crystal & symmetry & case & expt. & functional & remark & result \\
\hline
CuGaS$_2$ grown at 950 °C (anion share 1, Cu share 1) with Be at a doping level of 10^20.08 cm⁻³ & - & - & - & HSE (33% exact exchange) defect energies with mass action & - & log₁₀ of the free-hole density n$_h$ in cm⁻³ 19.82; log10 of the compensating charge density in e/cm³ 19.47; supersaturation Δμ -0.0809 eV \\
Hf-Zr compound HfZr & Pmma & - & - & r2SCAN+rVV10 & - & magnetic moment 0.00 μ_B/atom \\
Ti$_2$In$_2$N (titanium indium nitride) & P$\bar{3}$m1 & - & - & DFT-r2SCAN & - & V/N 16.4 Å³/atom \\
MgRb2SiTe4 & I-42m, No. 121 & - & - & DFT-r2SCAN & - & magnetic moment 0.00 μ_B/atom \\
Hf-Re compound HfRe$_2$ & P6$_3$/mmc & (0001) slab & - & DFT-PBE & - & surface energy σ 2.96 J/m2 \\
alpha-K$_2$TaF$_7$ & - & - & volume 15.84 Å³/atom (diffraction) & DFT-r2SCAN & - & V/N 15.6 Å³/atom \\
GaAs, doped with 10^20.1 cm⁻³ Hg, grown at 900 °C with anion share 0.75 & - & - & - & VASP (PBEsol) & in holes, at the solubility limit & log₁₀ of the upper limit on doping in cm⁻³ 19.37 \\
La$_2$RhCuAs$_2$ (lanthanum rhodium copper arsenide) & P$\bar{6}$m2 & (10$\bar{1}$2) slab & - & PET-MAD & - & non-dissociative N$_2$ adsorption energy for structures optimised and evaluated with a machine-learning interatomic potential -0.83 eV \\
Cu2Sb & P4/nmm & - & formation enthalpy -12 kJ/mol (thermochemical compilation) & DFT (LDA) & - & ΔE$_f$ 0.02 eV atom⁻¹ \\
La-Y-Ru-Ir compound LaYRu$_3$Ir & P$\bar{3}$m1 & (0001) slab, alternative termination & - & DFT-PBE & - & surface energy σ 1.34 J/m2 \\
A15 Ta$_3$Sb & - & (100) slab & - & r2SCAN+rVV10 & - & surface energy σ 2.72 J/m2 \\
Si_(1−x)Ge_x (x = 28%) doped with 10^20 cm⁻³ B and grown at 800 °C & - & - & - & our DFT code (r2SCAN) & - & log₁₀ of the free-hole density n$_h$ in cm⁻³ 20.00; acceptor transition level relative to the VBM 0.0217 eV; supersaturation Δμ 0.279 eV \\
GaAlO$_3$ (gallium aluminum oxide) & Pna2$_1$ & - & - & DFT-r2SCAN & - & V/N 9.5 Å³/atom \\
TiBaN2 & P4/nmm, No. 129 & - & - & DFT-PBEsol & - & magnetic moment 0.00 μ_B/atom \\
Mg-Ir-Ga compound MgIrGa & Pnma & (101) slab & - & learned potential, on a structure that it relaxed and DFT didn't & - & C adsorption energy from a machine-learned potential (structure relaxed with the same potential) 1.76 eV; O adsorption energy from a machine-learned potential (structure relaxed with the same potential) -0.54 eV; adsorption energy of C relative to that of O from a machine-learned potential (structures relaxed with the same potential) 2.30 eV \\
Ba-Ir-Sn compound BaIr$_2$Sn$_2$ & I4/mmm & (001) slab, alternative termination & - & DFT-r2SCAN & - & surface energy σ 0.79 J/m2 \\